Simulation summary

crystal & space group & case & theory & remark & atomic volume [Å3/atom] & experiment \\
\hline
Ba2 In1 Zn2 & C2/c & - & r2SCAN meta-GGA & - & 31 & - \\
As6 In7 N1 & R3m & - & r2SCAN meta-GGA & - & 27 & - \\
B4 Mg1 Mn2 W1 & Pmmm & - & DFT (PBEsol) & - & 10 & - \\
Ga1 Ni9 Sc2 & P4/mmm & - & r2SCAN meta-GGA & doubtful & 12 & - \\
Al1 H5 Na2 & P4/mmm & +2.4% biaxial strain in the (110) plane & r2SCAN meta-GGA & - & 12 & - \\
rock-salt SrO & - & - & vdW-DF2 & - & 18 & volume = 17.19 Å³/atom (298 K, diffraction) \\
Ta7Ru & Im-3m & - & PET-OMat-S (machine-learned potential) & - & 18 & - \\
Cu1 Fe1 Pt6 & I4/mmm & - & MACE-MPA-0 (machine-learned potential) & - & 15 & - \\
H1 Nb1 S2 & R3m & - & DFT-LDA & - & 14 & - \\
Nb4C3P & R-3m & - & TM & - & 12 & - \\
Zn4SSe3 & P3m1 & - & DFT (PBEsol) & - & 22 & - \\
C4 O2 Se4 & P2$_1$/c & - & BEEF-vdW & - & 23 & - \\